| Compound | Symmetry | Case | Functional | Remark | Result | lab value |
|---|---|---|---|---|---|---|
| Mo2BSn | P63/mmc | - | PET-OMat-S (machine-learned potential) | - | elastic constant C44 93.53 GPa; Poisson's ratio (Hill average) 0.283; longitudinal speed of sound in a polycrystal 5.446 km/s; transverse speed of sound in a polycrystal 2.997 km/s; elastic Debye temperature 401.1 K | - |
| Lu4Ba3O9 | R3, #146 | biaxially strained by -1.2% in the (10-10) plane | DFT-r2SCAN | - | lattice constant c 24.57 Å; density 8.198 g/cm³; mean distance to the nearest neighbour 2.256 Å; shortest distance from O to its first shell of neighbours 2.147 Å; longest distance from O to its first shell of neighbours 2.355 Å; strain normal to the (10-10) plane 0.882 % | unstrained Lu4Ba3O9 (R3): a = 6.03, c = 24.753 Å |
| CdCu2SiSSe3 | Cm, #8 | -1.6% strain applied along the [100] axis | DFT-PBEsol | without LO-TO splitting | highest zone-center phonon 459 cm-1 | - |
| TiBaS3 | Cmmm, #65 | at the lattice parameters of BaHfS3 | TASK | - | calculated smallest direct gap 0.528 eV | unstrained TiBaS3 (hexagonal room-temperature phase, P63cm): band gap = 0.3 eV (300 K, scanning tunnelling spectroscopy) |
| YTi5Al4 | P4/mmm | - | DFT-PBEsol | without LO-TO splitting | highest zone-center phonon 313 cm-1 | - |
| SrBi2Sc2O7 | R32 | - | MACE-MPA-0 (machine-learned potential) | - | volume 19.6 Å³/atom | - |
| AlYLi2SeS3 | Pm, #6 | - | DFT-PBEsol | - | static dielectric constant 21.1 | - |
| ZnFeY2C | P4/mmm, #123 | - | HSE12s | - | density of states within about 0.2 eV of the Fermi level 0.385 states/eV per atom; shear modulus (Hill average) 70.23 GPa; Young's modulus (Hill average) 173.4 GPa; elastic constant C11 242.2 GPa; elastic constant C12 11.67 GPa; elastic constant C13 33.17 GPa | - |
| kawazulite (Bi2Te2Se) | - | -3% strain applied along the [1-100] axis | r2SCAN+D3(BJ)-ATM | - | energy relative to the unstrained cell 5.544 meV/atom; uniaxial stress, positive in tension -1.743 GPa | - |
| LiIn2BiI6 | R3 | - | vdW-DF3-opt2 | - | volume 43.2 Å³/atom | - |
| BiCdInBr6 | P312, #149 | - | DFT-PBEsol | - | bulk modulus 16 GPa | - |
| L10 PtMn | - | - | SCAN | - | magnetic moment 0.00 μB/atom | - |